DFT results

According to MACE-MPA-0+D3(BJ) (machine-learned potential), monoclinic Au2N2C2SO (space group #6) (constrained to the Ag2N2C2SO lattice) (remark: doubtful: it relaxed to a cell whose proportions differ from the given one's by over 8%) has a lowest zone-center optical phonon frequency (negative if imaginary) of 31.96 cm^-1.
According to r²SCAN, Ca4SeTe3 (space group Cmmm) (remark: without LO-TO splitting) has a top zone-centre optical mode of 241 cm^-1.
According to HSE, monoclinic RbCsI2S6 (space group #6) has a calculated smallest valence-to-conduction band gap at the same k-point of 2.065 eV.
According to r²SCAN, rock-salt tantalum monocarbide (ε_biax = +0.8% in the (110) plane) has a density of 14.27 g/cm3, an average nearest-neighbor distance ⟨dNN⟩ of 2.234 Å, a shortest center-to-vertex distance in the C coordination polyhedron of 2.234 Å, a maximum distance from C to its first-shell neighbors of 2.249 Å and a lattice strain Δd/d0 of the (110) planes of -0.543 %. Measurements on unstrained TaC (face-centred cubic, Fm-3m) find a density of 14.3 g/cm³.
According to PET-MAD-S 1.6 (machine-learned potential), tetragonal BaSc2ZnSe5 (space group #140) has a bulk modulus B of 64 GPa.
At the r²SCAN level, monoclinic PbSi3 (space group #12) shows an average Pb-site bond length (4 nearest neighbors) of 2.660 Å.
According to AM05, Al5Sb3Te3 (space group Pmm2) (remark: doubtful: it includes the strain energy of another functional's geometry) has a ΔHf of -0.20 eV/atom.
According to GGA-PBEsol, tetragonal Fr2PIBr4 (space group #107) has an elastic modulus C33 of 15.57 GPa, an elastic modulus C44 of 7.50 GPa, a maximum zone-centre vibrational frequency of the computational cell of 327.2 cm^-1, an energy relative to the composition-weighted average of Fr2PBr5 and Fr2PI5 in their I4mm forms of 4.250 meV/atom, a νH of 0.269 and a longitudinal acoustic velocity (polycrystalline average) of 1.946 km/s.
At the AM05 level, cubic Mn3Pt (space group #221) shows a calculated Eg of 0.00 eV. Experimentally, Mn3Pt (cubic L1_2, Pm-3m) has a band gap of 0 eV (metallic, no gap).
According to HSE, SrMg2PAs (space group P3m1) has an electron band mass of 0.37 m_e.
At the HSE level, tetragonal MnFeZn4 (space group #123) shows a lowest zone-center optical phonon frequency (negative if imaginary) of 78.83 cm^-1.
At the GGA-PBEsol level, tetragonal Ba5La (space group #123) shows a mean atomic volume of 52.4 Å³ per atom.
According to PET-OMat-S (machine-learned potential), trigonal C7Ge4Si (space group #156) has a mean atomic volume of 11.3 Å³ per atom.
At the MACE-MPA-0 (machine-learned potential) level, cubic TaTi3C4 (space group #221) shows a lowest zone-center optical phonon frequency (negative if imaginary) of 183.1 cm^-1.
According to LDA, monoclinic BaRaPdO3 (space group #15) (remark: doubtful: it includes the strain energy of another functional's geometry) has an energy relative to the composition-weighted average of Ra2PdO3 and Ba2PdO3 in their Immm forms of 6.003 meV/atom.
According to PET-OMat-S (machine-learned potential), monoclinic Cd2Sn2P3Sb (space group #5) (ε_biax = +3% in the (010) plane) (remark: without LO-TO splitting) has a top zone-centre optical mode of 291 cm^-1.
At the rMS-RPBEl level, tetragonal Nb3CrMo4 (space group #123) shows a calculated Eg of 0.00 eV.
According to LDA, tetragonal HfZrCO (space group #123) (constrained to the HfZrCN lattice) has a DOS near EF (about ±0.2 eV) of 0.343 states/eV per atom and an average band velocity magnitude at EF of 7.769 10⁵ m/s.
At the r²SCAN+rVV10 level, orthorhombic LaCo3Pd2 (space group #65) (ε = -3% along [010], all other strain components zero) shows a DOS near EF (about ±0.2 eV) of 0.807 states/eV per atom, a spin polarization around the Fermi energy of -66.33 %, a maximum local spin moment of 1.896 μ_B, an E_strain of 9.546 meV/atom and a uniaxial stress (+ tensile, − compressive) of -6.656 GPa.
According to HSEsol, tetragonal CuAu2Zn (space group #119) has a calculated Eg of 0.00 eV.
According to r²SCAN+SOC, Hf2ZrAlC4 (space group Pmmm) has a calculated Eg of 0.00 eV.
At the SevenNet-l3i5 (machine-learned potential) level, orthorhombic Cu2GeS2Te (space group #44) (+2% strain applied along the [010] axis) (remark: without LO-TO splitting) shows a top zone-centre optical mode of 311 cm^-1.
At the HSEsol+SOC level, Ta3Te (space group Pm-3n) shows a DOS near EF (about ±0.2 eV) of 0.470 states/eV per atom.
At the PET-OMat-S (machine-learned potential) level, cubic Cs2KRhCl6 (space group #225) shows a longitudinal acoustic velocity (polycrystalline average) of 3.037 km/s, a S-wave velocity of the polycrystalline material of 1.627 km/s and an elastic-constant Debye temperature TD of 171.3 K.